First-principles data

Q: What does optPBE-vdW give for BaIrF6 in R-3m?
A: The formation energy per atom is -2.62 eV atom⁻¹.

Task: estimate the PET-MAD-S 1.6 (machine-learned potential) result for PbSe2 in I4/mcm (+0.75% biaxial strain in the (001) plane).
Answer: lowest optical-branch frequency at the BZ center (negative for an imaginary mode) -35.36 1/cm

Task: estimate the PBEsol result for RbTlIn2Cl4 in P2/m (+1.2% biaxial strain in the (010) plane) (remark: without LO-TO splitting).
Answer: top zone-centre optical mode 150 1/cm

Q: What does HSE06 give for Al7N2P5 in R3m (remark: doubtful: it includes the strain energy of another functional's geometry)?
A: The formation energy per atom is -0.66 eV atom⁻¹.

Task: estimate the HSE12s result for CaRh2TlSi in I4mm (at 5 GPa).
Answer: density of states within about 0.2 eV of the Fermi energy 0.309 states/eV per atom

Task: estimate the r2SCAN+D3(BJ)-ATM result for ZnGa2O4 in Cmcm.
Answer: harmonic average of the effective mass of holes over crystal directions 1.393 m₀

Task: estimate the rSCAN result for Zr2P2S in I4/mmm.
Answer: cell volume per atom 30.5 Å³/atom

Q: What does SCAN+rVV10 give for Rb3KI4 in Cmmm?
A: The cell volume per atom is 47.4 Å³/atom.

Q: What does WC give for Sr3Ca5N4Se in Cm (remark: doubtful: it includes the strain energy of another functional's geometry)?
A: The formation energy per atom is -1.14 eV atom⁻¹.

Task: estimate the HSE12s result for NbPt in Pmma.
Answer: density of states within about 0.4 eV of the Fermi energy 0.692 states/eV per atom

Q: What does SCAN give for SrPtAs in P63/mmc?
A: The cell volume per atom is 23.3 Å³/atom.

Q: What does PET-OMAD-S (machine-learned potential) give for CsSiH2 in C2?
A: The Debye characteristic temperature from elastic data is 132.4 K.

Task: estimate the WC result for CrMoNi8 in P4/m (remark: doubtful: it includes the strain energy of another functional's geometry).
Answer: alloy formation enthalpy from the I4/m parent compounds CrNi4 and MoNi4 5.504 meV/atom

Task: estimate the PBEsol result for Ti3Nb3Al2C4 in P-3m1.
Answer: density of states within about 0.4 eV of the Fermi energy 0.311 states/eV per atom, arithmetic mean of the Voigt and Reuss shear moduli 141.8 GPa, VRH Young's modulus 340.0 GPa, c11 390.9 GPa, c12 90.87 GPa and c13 100.7 GPa

In the lab, SiC (6H, P63mc) shows a band gap of 3.02 eV (indirect).
Task: estimate the GW (G0W0 from HSE06) result for SiC in P4_2/mnm.
Answer: computed E_g 3.23 eV

Task: estimate the r2SCAN result for Cd3SnSe4 in I-42m (+2% uniaxial strain along [100]) (remark: without LO-TO splitting).
Answer: top zone-centre optical mode 174 1/cm

Task: estimate the SG4 result for Ti3MoNi2 in P4/mmm.
Answer: density of states within about 0.2 eV of the Fermi energy 1.157 states/eV per atom

Task: estimate the WC result for YPdGe2 in R-3m.
Answer: density of states within about 0.2 eV of the Fermi energy 0.369 states/eV per atom and average band velocity magnitude at E_F 5.715 10⁵ m/s

Task: estimate the PBEsol result for ordered Sn0.25Ge0.5Si0.25O2 in Cmmm.
Answer: computed smallest valence-to-conduction band gap at the same k-point 1.782 eV

Q: What does PBEsol give for Ti2TaAl5 in Pmmm?
A: The room-temperature resistivity is 14.1 uOhm cm.

Q: What does HSE06 give for V5Au in Cmmm?
A: The cell volume per atom is 13.7 Å³/atom.

Experimentally, unstrained Al4SiC4 (hexagonal wurtzite-type Al4SiC4, P63mc) has a smallest direct gap of 3.2 eV (phase modulated spectroscopic ellipsometry).
Q: What does PBEsol give for hexagonal Al4SiC4 (+1.5% biaxial strain in the (0001) plane)?
A: The computed smallest valence-to-conduction band gap at the same k-point is 1.686 eV.

In experiments on ZnO0.5S0.5 (alloy), the band gap is 2.6 eV (film).
Q: What does N12 give for Zn2SO in Pm?
A: The computed E_g is 1.39 eV.

Task: estimate the PBEsol result for Mg2SeTe in I-42d (-1.5% biaxial strain in the (100) plane) (remark: without LO-TO splitting).
Answer: top zone-centre optical mode 302 1/cm